Formula	Symmetry	System	Functional	Remark	Result	experimental value
Y6Al2C	Fm-3m, #225	(111) surface plane, 11.1-Å-thick slab	PBEsol	-	γ_surf 1.10 J/m2	-
MnRhAs	P63mc	-	OFR2	-	DOS within ~0.4 eV of E_F 0.430 states/eV per atom; spin polarisation of the electronic states near the Fermi level 16.59 %; largest atomic spin magnetic moment 3.668 μB	MnRhAs (P-62m): ordered moment 3.55 μB (for Mn, roughly, at 6 K, by neutron diffraction)
Sr2CoB2O6	C2/m, #12	La atom occupying a Sr lattice site (La_{Sr}), 1 in every 6 substituted	r²SCAN+rVV10	not the ground state	total spin magnetic moment of the cell 8 μB; largest atomic spin magnetic moment 2.464 μB	-
Ga4Al3P3As4	Cm, #8	neutral As-on-Al antisite (As_{Al}) (next to 1 As and 3 P), pure-element reservoirs, 28-atom supercell	PBEsol	-	defect formation energy 2.52 eV	-
Sr2Sn3O8	C2/m, #12	(110) surface plane, 11.1-Å-thick slab	r²SCAN+D3(BJ)-ATM	-	E_vac − E_CBM 3.09 eV	-
Sr2IrZn	R3m, #160	(11-20) surface plane, 15.1-Å-thick slab	HSE06	-	WF 2.83 eV	-
Sr4IrO6	R-3c, #167	vanadium atom occupying an Ir lattice site, 1 in every 4 substituted	r²SCAN+rVV10	doubtful: it includes the strain energy of another functional's geometry	substitution energy E_sub -5.49 eV	-
Mg5InY8Ga2	I4mm, #107	two widely spaced dopants	TM	-	DOS within ~0.4 eV of E_F 0.794 states/eV per atom	-
Ni3Sn2	C2/m, #12	Al atom occupying a Sn lattice site (Al_{Sn}) (6-fold site), 1 in every 12 substituted	r²SCAN-L	doubtful: it includes the strain energy of another functional's geometry	substitution energy E_sub -0.61 eV	-
Al7P2As3Sb2	R3m	neutral Al interstitial, 56-atom cell	PBEsol	doubtful	total spin magnetic moment of the cell 0.089 μB; largest atomic spin magnetic moment 0.013 μB	-
Tc2P3	C2/m, #12	-	HSE06	-	DOS within ~0.4 eV of E_F 0.194 states/eV per atom	-
Ta2W2VC5	I4/mmm	(110) surface, 4.4 Å film	r2SCAN	-	DOS within ~0.2 eV of E_F 0.584 states/eV per atom	-
α-MoTe2	-	vanadium atom occupying a Mo lattice site, 1 in every 8 substituted	SCAN+rVV10	-	total spin magnetic moment of the cell 0.935 μB; largest atomic spin magnetic moment 0.917 μB	-
Au2Ag3	I4/mmm, #139	Cd atom occupying an Ag lattice site (Cd_{Ag}) (next to 8 Ag and 4 Au), 1 in every 15 substituted	r2SCAN	-	substitution energy E_sub -0.29 eV	-
HfPdNi	I4mm	-	PET-OMat-S (machine-learned potential)	-	elastic stiffness c44 51.69 GPa; Poisson's ratio (Voigt–Reuss–Hill average) 0.365	-
Fe5SiGe2	I4/mmm, #139	-	MACE-MPA-0 (machine-learned potential)	-	B_0 187 GPa	-
CuAlO2	Cmcm, #63	-	WC	-	computed band gap 1.97 eV	-
BaTeS3	Pnma, #62	-	HSE06	-	computed band gap 2.61 eV	-
Ta5Ru	P4/mmm, #123	(110) surface plane, 9.1-Å-thick slab	HSEsol+SOC	-	WF 4.81 eV	-
beta-MoSi2	P6222, #180	Pt atom occupying a Si lattice site (Pt_{Si}), 1 in every 18 substituted	MACE-MPA-0 (machine-learned potential)	-	substitution energy E_sub 0.80 eV	-
Hf3GaC2	P63/mmc, #194	neutral N at an interstitial site (N_{i}), pure-element reservoirs, 36-atom supercell	r2SCAN	-	defect formation energy -0.57 eV	-
Mn6Fe4CoGe	Amm2	-	r2SCAN	doubtful: it includes the strain energy of another functional's geometry	E_form 0.11 eV per atom	-
MgY2Te4	C2/m	-	rSCAN	-	hole effective mass m_h* harmonically averaged over directions 0.391 mₑ	-
Zr3Ru4Ga	R-3m	neutral Ga-on-Ru antisite (14-fold site), 32-atom cell	r2SCAN	-	average displacement of first-nearest-neighbor atoms away from the defect site 0.014 Å; greatest distance moved by any host atom 0.103 Å	-